Calculated properties

Crystal, Space group, Case, Functional, Remark, Computed band gap [eV], lab value
HgCu2SiTe4, No. 31, -, HSE06 hybrid DFT, -, 0.97, -
Nb4AlGeC2, P-6m2, -, rev-vdW-DF2, -, 0.00, -
Fe2Si, P-3m1, -, HSE06 hybrid DFT, -, 0.00, -
SrZn, -, "(001) film, about 12 Å thick, with Cd for the outermost Zn", HSE06 hybrid DFT, -, 0.00, -
tetragonal AgCsCl2, -, "(100) surface, slab thickness = 7.4 Å", WC, -, 2.28, "bulk AgCsCl2 (Cmcm): optical gap 4.17 eV (powder, UV-vis spectrum)"
Ru2Ta, No. 141, "(001) surface, slab thickness = 18.0 Å", r2SCAN+SOC, -, 0.00, -
1T-NbS2, No. 164, -, optB88-vdW, -, 0.00, "NbS2 (2H, P63/mmc): band gap 0 eV (a metal, no gap)"
beta-ZrSi, Cmcm, "(100) surface, 7.5 Å film", HSE06 hybrid DFT, -, 0.00, "bulk ZrSi (phase not stated): band gap 0 eV (metallic, no gap)"
Ge2STe, No. 160, "(11-20) surface, slab thickness = 4.0 Å", DFT (PBEsol), -, 0.88, -
ScYTe3, No. 11, -, r2SCAN meta-GGA, -, 0.76, -
AlCu2, No. 141, -, HISS, -, 0.00, -
TaYN2O, No. 62, -, HISS+SOC, -, 2.53, "TaYN2O (alloy, Pnma): band gap 2.1 eV (diffuse reflectance)"
AuMg2Ba, -, "film with its surfaces parallel to the (001) planes, with a thickness of about 13 Å, orientation given in the ordered crystal's own axes", DFT (PBEsol), -, 0.00, -
Zn5CuAg4, No. 123, "(110) surface, slab thickness = 6.3 Å", HSE06 hybrid DFT, -, 0.00, -
CuY2Se, No. 63, "(100) surface, slab thickness = 15.4 Å", HSE06 hybrid DFT, -, 0.00, -
Ga3MnLa3Ge2, No. 189, "(10-10) surface, slab thickness = 18.7 Å", HSE06 hybrid DFT, not the ground state, 0.00, -
BaSr2In3, -, "(101) film, about 8 Å thick ({310} on the underlying cubic axes), with Ga for the outermost In", HSE06 hybrid DFT, -, 0.00, -
AlGaSe3, No. 36, "atomically thin sheet, layer count 3", HISS+SOC, -, 3.02, -
Ti3Ca2O8, No. 12, "(110) surface, slab thickness = 15.7 Å", r2SCAN+D3(BJ), -, 3.19, -
V2CaO6, No. 15, "(010) surface, slab thickness = 9.8 Å", WC, -, 3.22, -
Nb3In, P4/mmm, "(110) surface, 7.2 Å film", r2SCAN+SOC, -, 0.00, "bulk Nb3In (Pm-3n): band gap 0 eV (a metal, no gap)"
BiPb2Pd10Sb, No. 139, -, DFT (PBEsol), -, 0.00, -
GaIn4Te5, No. 71, "(001) surface, slab thickness = 10.8 Å", HSE06 hybrid DFT, -, 0.00, -
Cu2AgNi, No. 139, "(100) surface, slab thickness = 5.6 Å", DFT (PBEsol), -, 0.00, -
Ni5Fe2, No. 15, "(001) surface, slab thickness = 12.7 Å", HSE12s, -, 0.00, -
Al5Ni3Pt2, No. 123, -, HISS, -, 0.00, -
Ta2Ge, Pnma, "(100) surface, 6.8 Å film", HSE06 hybrid DFT, -, 0.00, "bulk Ta2Ge (phase not stated): band gap 0 eV (a metal, no gap)"
IrBa2O4, No. 139, -, HSE06 hybrid DFT, -, 0.00, "IrBa2O4 (I4/mmm): band gap 0.11 eV (film, 295 K, optical absorption edge)"
ZnLaAsN, No. 186, -, HSE06 hybrid DFT, -, 0.00, -
AgCuMgGeO4, No. 82, -, rSCAN, -, 0.00, -
Nb2GaAlO8, No. 2, -, HSE06 hybrid DFT, -, 4.71, -
Zn3Ta, No. 194, -, r2SCAN meta-GGA, -, 0.00, -